Within MEAM (force field), tetragonal Cu-Pt compound CuPt4 (I4/m) (-0.8% biaxial strain in the (001) plane) is found to have a cell volume per atom of 14.5 Å³ per atom.

cubic Ru-Pb compound RuPb (Pm-3m) was studied in PBEsol, where its cell volume per atom equals 17.9 Å³ per atom.

tetragonal V-Rh-Ir compound VRh2Ir (P4/mmm) was studied in r²SCAN, where its cell volume per atom equals 13.6 Å³ per atom.

Within LDA, β-Mg2P2O7 is found to have a cell volume per atom of 10.5 Å³ per atom. As measured, Mg2P2O7 (C2/m) has a volume of 10.69 Å³/atom (diffraction).

Within SCAN, tetragonal Ag-Ni-Ga-Al compound AgNiGaAl (P4mm) is found to have a cell volume per atom of 13.8 Å³ per atom.

Within HSE06, BaMgSi3 (I-4m2) is found to have a cell volume per atom of 22.3 Å³ per atom.

orthorhombic barium oxide (BaO3) (Aea2) was studied in r²SCAN, where its cell volume per atom equals 16.7 Å³ per atom.

trigonal Ni-Au-Sn compound NiAuSn2 (P-3m1) was studied in OFR2, where its cell volume per atom equals 19.2 Å³ per atom.

tetragonal ThNI (P4/nmm) was studied in LDA+SOC, where its cell volume per atom equals 24.6 Å³ per atom.

Within PET-OMat-S (machine-learned potential), hexagonal Mn3Ge (P63/mmc) (+1.6% biaxial strain in the (0001) plane) is found to have a cell volume per atom of 12.1 Å³ per atom.

monoclinic CdZn3Se3Te (Cm) was studied in PET-OMAD-S (machine-learned potential), where its cell volume per atom equals 25.1 Å³ per atom.

hexagonal platinum antimonide (Pt3Sb) (P6_3/mmc) was studied in SevenNet-0 (machine-learned potential), where its cell volume per atom equals 17.2 Å³ per atom.

Ti4PdPt3Ge4 (P-43m) was studied in PET-OMat-S (machine-learned potential), where its cell volume per atom equals 17.8 Å³ per atom.

Within LDA, rhombohedral magnesium cadmium sulfide (MgCdS2) (R3m) (+1% uniaxial strain along [0001]) is found to have a cell volume per atom of 22.9 Å³ per atom.

tetragonal In3PAs2 (I-4m2) was studied in MS0, where its cell volume per atom equals 27.7 Å³ per atom.

zinc blende BP was studied in AM05, where its cell volume per atom equals 11.6 Å³ per atom. As measured, it has a volume of 11.77 Å³/atom (diffraction).

tetragonal Be2SnSiAs4 (I-4) (-1.6% biaxial strain in the (110) plane) was studied in HISS, where its cell volume per atom equals 19.7 Å³ per atom.

cubic Ba2MnTeO6 (Fm-3m) was studied in HSE06 (remark: not the ground state), where its cell volume per atom equals 13.9 Å³ per atom. In experiments on it, the volume is 13.91 Å³/atom (diffraction).

Sr4AsP (Cmcm) was studied in PBEsol, where its cell volume per atom equals 30.6 Å³ per atom.

Within r2SCAN-L, tetragonal Ru-Al compound Ru2Al3 (I4/mmm) (+2% uniaxial strain along [100]) is found to have a cell volume per atom of 13.7 Å³ per atom.

Within r²SCAN, tetragonal Zn2SiO4 (I-42m) (-0.5% uniaxial strain along [001]) is found to have a cell volume per atom of 12.3 Å³ per atom. When unstrained Zn2SiO4 (R-3) is measured, the volume is 12.46 Å³/atom (diffraction).

Sr2ZrPbO6 (P21/c) was studied in LDA, where its cell volume per atom equals 13.9 Å³ per atom.

Within TM, TaW2Mo (Immm) (at 4 GPa) is found to have a cell volume per atom of 16.0 Å³ per atom.

cubic Sc-Rh-Cu-Al compound ScRhCuAl (F-43m) was studied in r²SCAN, where its cell volume per atom equals 14.9 Å³ per atom.